NH4Cl (space group P-43m) was studied in SCAN, where its shear modulus (isotropic average) equals 14.8 GPa, its E (polycrystalline average) equals 37.7 GPa, its orientation-averaged Poisson's ratio equals 0.272, its elastic stiffness c11 equals 48.4 GPa, its elastic stiffness c12 equals 17.2 GPa and its elastic stiffness c13 equals 17.2 GPa.
TiBi12O20 (space group I23) was studied in vdW-DF3-opt2, where its shear modulus (isotropic average) equals 33.0 GPa, its E (polycrystalline average) equals 83.6 GPa, its orientation-averaged Poisson's ratio equals 0.267, its elastic stiffness c11 equals 124 GPa, its elastic stiffness c12 equals 27.6 GPa and its elastic stiffness c13 equals 27.6 GPa. In the lab, it shows a C11 of 112 GPa (295 K, piezoelectric resonance) and a C12 of 26 GPa (295 K, piezoelectric resonance).
AlB2-type ScB2 was studied in vdW-DF3-opt2, where its shear modulus (isotropic average) equals 200 GPa, its E (polycrystalline average) equals 448 GPa, its orientation-averaged Poisson's ratio equals 0.122, its elastic stiffness c11 equals 505 GPa, its elastic stiffness c12 equals 51.0 GPa and its elastic stiffness c13 equals 72.9 GPa. In experiments on it, the Young's modulus is 480 GPa (experiment quoted from Levchenko et al.).
YLiF4 (space group I41/a) was studied in PBE, where its shear modulus (isotropic average) equals 32.6 GPa, its E (polycrystalline average) equals 85.8 GPa, its orientation-averaged Poisson's ratio equals 0.316, its elastic stiffness c11 equals 117 GPa, its elastic stiffness c12 equals 49.3 GPa and its elastic stiffness c13 equals 56.5 GPa. As measured, it has a shear modulus of 32 GPa, a Young's modulus of 76 GPa (laser rod material), a Poisson's ratio of 0.33 (tetragonal), a C11 of 121 GPa (ultrasonic), a C12 of 60.9 GPa (tetragonal, single crystal, 298 K) and a C13 of 52.6 GPa (ultrasonic).
cubic Hf3N4 (space group I-43d) was studied in HSE06, where its shear modulus (isotropic average) equals 129 GPa, its E (polycrystalline average) equals 326 GPa, its orientation-averaged Poisson's ratio equals 0.259, its elastic stiffness c11 equals 420 GPa, its elastic stiffness c12 equals 127 GPa and its elastic stiffness c13 equals 127 GPa.
AlSmO3 (space group Pnma) was studied in r2SCAN+D4, where its shear modulus (isotropic average) equals 127 GPa, its E (polycrystalline average) equals 315 GPa, its orientation-averaged Poisson's ratio equals 0.242, its elastic stiffness c11 equals 322 GPa, its elastic stiffness c12 equals 109 GPa and its elastic stiffness c13 equals 117 GPa. When it is measured, the shear modulus is 123 GPa (perovskite, isotropic aggregate).
pyrite-type NiS2 (space group Pa-3) was studied in AM05, where its shear modulus (isotropic average) equals 47.4 GPa, its E (polycrystalline average) equals 126 GPa, its orientation-averaged Poisson's ratio equals 0.327, its elastic stiffness c11 equals 168 GPa, its elastic stiffness c12 equals 97.3 GPa and its elastic stiffness c13 equals 97.3 GPa.
Within SCAN, hcp Zn (space group P63/mmc) is found to have a shear modulus (isotropic average) of 46.7 GPa, an E (polycrystalline average) of 117 GPa, an orientation-averaged Poisson's ratio of 0.253, an elastic stiffness c11 of 229 GPa, an elastic stiffness c12 of 60.4 GPa and an elastic stiffness c13 of 59.6 GPa. Measurements on it find a shear modulus of 43.4 GPa (293 K), a Young's modulus of 105 GPa (rolled), a Poisson's ratio of 0.25 (298 K), a C11 of 161 GPa (hexagonal, single crystal, 298 K, adiabatic), a C12 of 34.2 GPa (hcp, single crystal, 298 K) and a C13 of 50.1 GPa (hcp, single crystal, 298 K).
Within MS2, ilmenite TiFeO3 is found to have a shear modulus (isotropic average) of 97.9 GPa, an E (polycrystalline average) of 257 GPa, an orientation-averaged Poisson's ratio of 0.314, an elastic stiffness c11 of 381 GPa, an elastic stiffness c12 of 204 GPa and an elastic stiffness c13 of 164 GPa.
FeGeO6H6 (space group P1) was studied in PBE0, where its shear modulus (isotropic average) equals 51.0 GPa, its E (polycrystalline average) equals 126 GPa and its orientation-averaged Poisson's ratio equals 0.236.
cubic Laves phase Al2Gd was studied in BLYP, where its shear modulus (isotropic average) equals 47.4 GPa, its E (polycrystalline average) equals 115 GPa, its orientation-averaged Poisson's ratio equals 0.210, its elastic stiffness c11 equals 137 GPa, its elastic stiffness c12 equals 30.5 GPa and its elastic stiffness c13 equals 30.5 GPa. Experimentally, it has a C11 of 161 GPa and a C12 of 34.92 GPa (4 K, measured elastic constants).
AlCr2C MAX phase was studied in r2SCAN+D3, where its shear modulus (isotropic average) equals 139 GPa, its E (polycrystalline average) equals 329 GPa, its orientation-averaged Poisson's ratio equals 0.182, its elastic stiffness c11 equals 358 GPa, its elastic stiffness c12 equals 66.1 GPa and its elastic stiffness c13 equals 86.6 GPa. Experiment gives AlCr2C (P63/mmc) a shear modulus of 121 GPa (ceramic), a Young's modulus of 285 GPa (ceramic) and a Poisson's ratio of 0.2.